First-principles data

With r2SCAN+rVV10, we obtain for CaLaO2I [#11] a volume per atom of 24 Å³/atom.
With r2SCAN meta-GGA, we obtain for Ti2MnIr2AuGa2 [#25] a volume per atom of 15 Å³/atom.
Calculations on KLi(NH2)2 [Pnma] with r2SCAN+rVV10 yield a volume per atom of 9 Å³/atom.
With r2SCAN meta-GGA, we obtain for Y2Pt4CuAs3 [#115] a volume per atom of 18 Å³/atom.
Calculations on FeCo6Pt12 [#148] with r2SCAN meta-GGA yield a volume per atom of 14 Å³/atom.
Calculations on SrSbAs [#35] with r2SCAN+rVV10 yield a volume per atom of 29 Å³/atom.
With r2SCAN meta-GGA, we obtain for SrPd2GeSi [#107] a volume per atom of 19 Å³/atom.
Calculations on CaMg3Sn2 [C2/m] with r2SCAN meta-GGA yield a volume per atom of 26 Å³/atom.
With r2SCAN meta-GGA, we obtain for Ni6Pd5Pt [Immm] a volume per atom of 13 Å³/atom.
Calculations on KYHgSe3 [Cmcm] with r2SCAN+rVV10 yield a volume per atom of 28 Å³/atom.
Calculations on HfCoC [P-62m] with r2SCAN meta-GGA yield a volume per atom of 11 Å³/atom.
Calculations on Li3Sr2YbBiSb2 [#38] with r2SCAN+rVV10 yield a volume per atom of 27 Å³/atom.
With r2SCAN meta-GGA, we obtain for TlB3O6 [#5] a volume per atom of 13 Å³/atom.
With r2SCAN meta-GGA, we obtain for LiAg2PdCl6 [#1] a volume per atom of 23 Å³/atom.
Calculations on Ba3Pt4Zn4 [#217] with r2SCAN meta-GGA yield a volume per atom of 23 Å³/atom.
Calculations on mullite-type Bi2Ga2Al2O9 with r2SCAN meta-GGA yield a volume per atom of 12 Å³/atom.
With r2SCAN meta-GGA, we obtain for CaLa3Au2 [#26] a volume per atom of 30 Å³/atom.
With r2SCAN+rVV10, we obtain for Cs3PaCl8 [#121] a volume per atom of 35 Å³/atom.
Calculations on Cu3GeSe3S [#8] with r2SCAN meta-GGA yield a volume per atom of 20 Å³/atom.
Calculations on Th4CSe3 [#65] with r2SCAN meta-GGA yield a volume per atom of 25 Å³/atom.
Calculations on Cr2P5O16 [P2/c] with r2SCAN+U yield a volume per atom of 13 Å³/atom.
Calculations on Pd6Cu5Zn [#65] with r2SCAN meta-GGA yield a volume per atom of 13 Å³/atom.
Calculations on Ba2LaTe3 [#164] with r2SCAN+rVV10 yield a volume per atom of 39 Å³/atom.
With r2SCAN meta-GGA, we obtain for Sc2Zn3Al [#69] a volume per atom of 17 Å³/atom.
With r2SCAN meta-GGA, we obtain for BiCd3GaO6 [#160] a volume per atom of 15 Å³/atom.
With r2SCAN+rVV10, we obtain for TlMgMnTe3 [#11] a volume per atom of 31 Å³/atom.
With r2SCAN meta-GGA, we obtain for Sr2Mg3Zn4Al [#115] a volume per atom of 23 Å³/atom.
With r2SCAN meta-GGA, we obtain for Pd2Te3 [R-3] a volume per atom of 25 Å³/atom.
Calculations on LaMn2Si2 [#74] with r2SCAN meta-GGA yield a volume per atom of 19 Å³/atom. Measurements on LaMn2Si2 (I4/mmm) find a volume of 17.96 Å³/atom (diffraction).
With r2SCAN+rVV10, we obtain for Na2LiGaBr4 [#74] a volume per atom of 26 Å³/atom.
Calculations on VPd8Al2 [C2/m] with r2SCAN meta-GGA yield a volume per atom of 15 Å³/atom.
Calculations on La5Ir2Ge5 [#12] with r2SCAN meta-GGA yield a volume per atom of 25 Å³/atom.